Computed values

At the PET-OMat-S (machine-learned potential) level, hexagonal Ni2SSe (space group P-6m2) shows a Voigt–Reuss–Hill shear modulus of 16.30 GPa, an E_Hill of 46.76 GPa, a stiffness matrix element C11 of 154.5 GPa, a stiffness matrix element C12 of 107.5 GPa, a stiffness matrix element C13 of 95.68 GPa and a stiffness matrix element C33 of 161.1 GPa.

According to DFT-PBE, chalcopyrite zinc germanium diarsenide has a K_0 of 59 GPa.

According to MACE-MPA-0 (machine-learned potential), Sr2ZrTiO6 (space group Amm2) has a volume of 13.6 Å³ per atom.

As measured, Cs2O (R-3m) has a band gap of 2.1 eV (n-type, approximate). At the HSE06@PBE level, anti-CdCl2-type cesium monoxide (space group R-3m) (at 4 GPa) shows a computed band gap E_g of 3.18 eV.

At the DFT-PBE level, tetragonal NbO6Sr2Ti (space group P4/mmm) ((110)-plane biaxial strain: +1.6%) shows an average DOS within approximately ±0.2 eV of the Fermi level of 0.217 states/eV per atom.

According to DFT-r2SCAN, orthorhombic Nb2Pd3Se8 (space group Pbam) has a ΔE_f of -0.73 eV atom⁻¹.

At the DFT-PBEsol level, trigonal MgO4Zn3 (space group P3m1) ((11-20)-plane biaxial strain: +0.5%) shows an orientationally averaged effective hole mass (harmonic average) of 0.611 mₑ, an energy difference ΔE with respect to the unstrained lattice of 0.276 meV/atom and an average of the two in-plane principal stresses (tension taken as positive) of 0.901 GPa.

According to CHGNet 0.3.0 (machine-learned potential), rhombohedral BrNNaTi (space group R3m) has a volume of 16.5 Å³ per atom.

According to DFT (LDA), tetragonal Co5Fe2 (space group I4/mmm) (remark: doubtful) has a ΔE_f of 0.02 eV atom⁻¹.

At the rVV10 level, CdNiCl4 (space group C2/m) (-2.4% uniaxial strain along [010]) shows a unit cell dimension a of 11.64 Å, a lattice parameter b of 3.582 Å, a c-axis length of 6.535 Å, a mass density of 3.885 g/cc, an average nearest-neighbor distance of 2.477 Å and a minimum distance from Cl to its nearest neighbors of 2.440 Å.

According to DFT-PBE, tetragonal BaMnSb2 (space group I4/mmm) (shear strain of +1.8% between the [110] and [001] directions) (remark: not the ground state) has a net spin moment of 1.03 μB/atom.

At the PBEsol+D3(BJ) level, hexagonal GaLuO3 (space group P63/mmc) ((0001) plane strained biaxially by +1%, remaining dimensions unchanged) shows an energy difference ΔE with respect to the unstrained lattice of 2.907 meV/atom and an average of the two in-plane principal stresses (tension taken as positive) of 3.857 GPa.

According to DFT (LDA), BaPt2Se3 (space group P41212) (on the lattice of BaPt2S3) (remark: doubtful) has an orientationally averaged effective hole mass (harmonic average) of 1.943 mₑ.

According to DFT-PBE, D019 SnTi3 (shear strain of +3% between the [11-20] and [0001] directions) has an average DOS within approximately ±0.2 eV of the Fermi level of 1.035 states/eV per atom.

According to MS2, tetragonal BaCoSnTe4 (space group I-4) has a net spin moment of 0.43 μB/atom.

At the BLYP level, orthorhombic GeMoSi3W (space group Amm2) shows an average DOS within approximately ±0.2 eV of the Fermi level of 0.134 states/eV per atom.

At the PET-MAD-S 1.6 (machine-learned potential) level, monoclinic Pb3SeTe4Zn2 (space group C2/m) (uniaxial ε_[100] = +1.6%, ε_⊥ = 0) shows an energy difference ΔE with respect to the unstrained lattice of 0.662 meV/atom and an axial stress under uniaxial loading (tensile positive) of 0.401 GPa.

According to DFT-PBE, YNi4B (space group P6/mmm) (+3% uniaxial strain along [11-20]) has an average DOS within approximately ±0.4 eV of the Fermi level of 0.586 states/eV per atom.

At the DFT-PBEsol level, orthorhombic Na6SiTe (space group Pmmm) shows a ΔE_f of -0.18 eV atom⁻¹.

According to r2SCAN+D3(BJ), gallium(III) arsenide (shear strain of +4.5% between the [110] and [001] directions) has an energy difference ΔE with respect to the unstrained lattice of 8.625 meV/atom and a τ_shear of 2.736 GPa.

According to rSCAN, orthorhombic titanium orthosilicate (space group Cmmm) (lattice parameters set to SnSiO4 values) has a computed band gap E_g of 1.42 eV.

According to PET-OMAD-S (machine-learned potential), tetragonal BrClH2Sr2 (space group P4mm) has a K_0 of 37 GPa.

According to DFT-r2SCAN, rhombohedral Cl2CuLi (space group R-3m) has an average electron effective mass of 0.40 mₑ.

According to TPSS, rock-salt sodium iodide ((111) plane strained biaxially by +1%, remaining dimensions unchanged) has an orientationally averaged effective hole mass (harmonic average) of 0.839 mₑ, an energy difference ΔE with respect to the unstrained lattice of 0.350 meV/atom and an average of the two in-plane principal stresses (tension taken as positive) of 0.348 GPa.

At the PW91 level, MgCu2-type W2Zr ((001)-plane biaxial strain: -2.4%) shows a lowest optical phonon frequency at Γ (imaginary shown as negative) of 132.6 cm-1.

At the LAK level, rhombohedral Ca2P (space group R-3m) ((0001)-plane biaxial strain: -1.5%) shows an average DOS within approximately ±0.2 eV of the Fermi level of 0.425 states/eV per atom and a ⟨v_F⟩ of 3.983 10⁵ m/s.

At the PBE0@PBE level, trigonal BeO2Zn (space group P3m1) ((0001)-plane biaxial strain: +1.5%) shows a computed band gap E_g of 4.75 eV.

At the DFT-PBEsol level, trigonal GeMgNP (space group P3m1) shows a volume of 16.7 Å³ per atom.

At the DFT-PBEsol level, hexagonal IrPdTi6 (space group P-6m2) shows a volume of 15.6 Å³ per atom.

According to SevenNet-0 (machine-learned potential), AuBO2 (space group P3m1) (remark: without LO-TO splitting) has a maximum zone-center phonon frequency (no LO-TO splitting) of 1616 cm-1.

According to DFT-r2SCAN, tetragonal LaLiO7V2 (space group I-4m2) (+2% [110] uniaxial strain) has a unit cell dimension a of 3.703 Å, a c-axis length of 18.85 Å, a mass density of 4.623 g/cc, an average nearest-neighbor distance of 1.906 Å, a minimum distance from La to its nearest neighbors of 2.590 Å and a distance from lanthanum to the furthest atom in its first coordination sphere of 2.668 Å.

In the lab, Au (Fm-3m) at ambient pressure shows a volume of 16.96 Å³/atom (diffraction). According to EAM (force field), gold (at 16 GPa) has a volume of 15.6 Å³ per atom.